1. lanthanum-doped wurtzite AlN (25% of cation sites) with dopants filling consecutive basal planes in turn, mechanically free, Al36La12N48 cell, lowest of the unconstrained pathways found for reversing the polarization of 48 formula units: HSE06 on r2SCAN+rVV10 geometries calculated band gap (at the transition state) 2.5 eV
2. w-GaN:In with In at 16.7% of cation sites, (0001) layer biaxially strained by -1%, one Ga40In8N48 quasirandom cell, no configurational averaging: HSE06 on r2SCAN+rVV10 geometries (remark: this method missed its lab check) calculated band gap (counting any defect levels) 2.7 eV
3. perovskite-type SrTiO3 in which barium replaces 1 of the strontium atoms in 4 formula units, (001) epitaxial film at a biaxial misfit strain of -1%, P4mm phase: HSE06 on r2SCAN+rVV10 geometries (remark: not checked against measurements; for one orientation of the dopants) calculated band gap 3.4 eV
4. lead metastannate (PbSnO3) (No. 161): DD-PBE0 on r2SCAN+rVV10 geometries calculated band gap 2.9 eV [observed: PbSnO3 (Fd-3m): band gap = 2.8 eV (powder, UV-vis diffuse reflectance)]
5. tetragonal (P42/nmc) ZrO2 with Ce on 12.5% of the cation sites, with the dopants filling adjacent cation planes in turn, normal to the polar phase's c axis, stress-free, Zr28Ce4O64 cell: HSE06 (remark: not checked against measurements) calculated band gap (counting any defect levels) 4.2 eV
6. polar orthorhombic (space group No. 29, Pca2_1) Hf0.5Zr0.5O2 containing W on 6.25% of cation sites and compensating cation-site vacancies on 3.12% of cation sites, cell relaxed to zero stress, single Zr15Hf14W2O64 SQS, all units switched together through Pbcm, oxygen penetrating the cation planes: HSE06 on r2SCAN+rVV10 geometries calculated band gap (at the transition state) 3.9 eV
7. polar orthorhombic (Pca21) ZrO2 with Sm on 6.25% of the cation sites and compensating vacancies on 1.56% of the O sites, stress-free, one quasi-random Zr30Sm2O63 cell: PBEsol (remark: not checked against measurements; 4f levels left out) calculated band gap (counting any defect levels) 3.3 eV
8. wurtzite AlN with Mg on 16.7% of the cation sites and Ta on 8.33% of the cation sites, stress-free, one quasi-random Al36Mg8Ta4N48 cell: PBEsol (remark: the same calculation in HSE06 missed its lab check) calculated band gap (counting any defect levels) 2.0 eV
9. wurtzite ZnO, 180° domain wall, (31-40) wall plane, an IDB* broken by a kink at every 3.5 cells, which steps forward by shifting these kinks along, with both directions across the polar axis strained by -1%: HSE06 on r2SCAN+rVV10 geometries (remark: not checked against measurements; small changes of the gap are unreliable) calculated band gap (of a single domain, on the supercell's k-mesh) 2.5 eV, calculated band gap (with the walls, on the supercell's k-mesh) 2.5 eV, valence band edge relative to a single domain's 0.03 eV, conduction band edge relative to a single domain's 0.03 eV
10. columnar-ordered Sc-substituted wurtzite AlN (Sc on 16.7% of cation sites, filled columns parallel to the c axis), σ = 0, Al40Sc8N48 supercell: r2SCAN+rVV10 (remark: the same calculation in HSE06 missed its lab check) calculated band gap (counting any defect levels) 4.0 eV
11. 8-formula-unit anatase TiO2 cell containing 1 Be_Ti and 1 oxygen vacancy (V_O), stress-free P1 structure, lowest-energy arrangement identified: r2SCAN+rVV10 (remark: not checked against measurements) calculated band gap 2.9 eV
12. wurtzite ZnO with Mg on 66.7% of the cation sites, (0001) film at -1% biaxial strain, one quasi-random Mg32Zn16O48 cell: HSE06 on r2SCAN+rVV10 geometries (remark: this method missed its lab check) calculated band gap (counting any defect levels) 4.2 eV
13. zinc blende Al0.67Sc0.33N with Hf on 12.5% of the cation sites and compensating vacancies on 4.17% of the cation sites, stress-free, one quasi-random Al24Sc16Hf6N48 cell: r2SCAN (remark: the same calculation in HSE06 missed its lab check) calculated band gap (counting any defect levels) 1.8 eV
14. Si-substituted Hf0.5Zr0.5O2 with the tetragonal P42/nmc structure and an Si cation fraction of 6.25%, film constrained in plane to the (111) net of the polar phase, biaxially strained by +2%, own lowest-energy orientation, alloy modeled by one Hf15Zr15Si2O64 SQS: HSE06 on r2SCAN+rVV10 geometries (remark: not checked against measurements; the tetragonal cell is distorted, and is tetragonal only on average) calculated band gap (counting any defect levels) 5.8 eV
15. polar orthorhombic (Pca21) Hf0.75Zr0.25O2 with uncompensated vacancies on 3.12% of the O sites, stress-free, one quasi-random Hf24Zr8O62 cell, lowest unconstrained path found for polarization reversal in 32 formula units: HSE06 on r2SCAN+rVV10 geometries calculated band gap (at the transition state) 2.4 eV
16. w-Al0.75Sc0.25N:B with B at 4.17% of cation sites, zero external stress, random alloy modelled by one Al34Sc12B2N48 SQS: HSE06 (remark: this method missed its lab check) calculated band gap (counting any defect levels) 4.6 eV
17. wurtzite SiC, 180° domain wall, (11-20) wall plane, armchair domain wall between opposite polarities, +2% biaxial strain transverse to the polar axis: HSE06 on r2SCAN+rVV10 geometries (remark: not checked against measurements; small changes of the gap are unreliable) calculated band gap (of a single domain, on the supercell's k-mesh) 3.3 eV, calculated band gap (with the walls, on the supercell's k-mesh) 3.3 eV, valence band edge relative to a single domain's 0.11 eV, conduction band edge relative to a single domain's 0.09 eV
18. Hf0.5Zr0.5O2 (polar orthorhombic, No. 29) doped with La and Ta on 12.5% and 12.5% of the cation sites respectively, cell relaxed to zero stress, single Hf12Zr12La4Ta4O64 SQS, all units switched together through Pbcm, oxygen penetrating the cation planes: HSE06 on r2SCAN+rVV10 geometries (remark: the polar phase is strongly distorted) calculated band gap (at the transition state) 4.8 eV
19. ZrO2:Ti (6.25 cat%) in the monoclinic P21/c phase, film constrained in plane to the (001) net of the polar phase, biaxially strained by -1%, own lowest-energy orientation, alloy modeled by one Zr30Ti2O64 SQS: LDA (remark: not checked against measurements) calculated band gap (counting any defect levels) 3.1 eV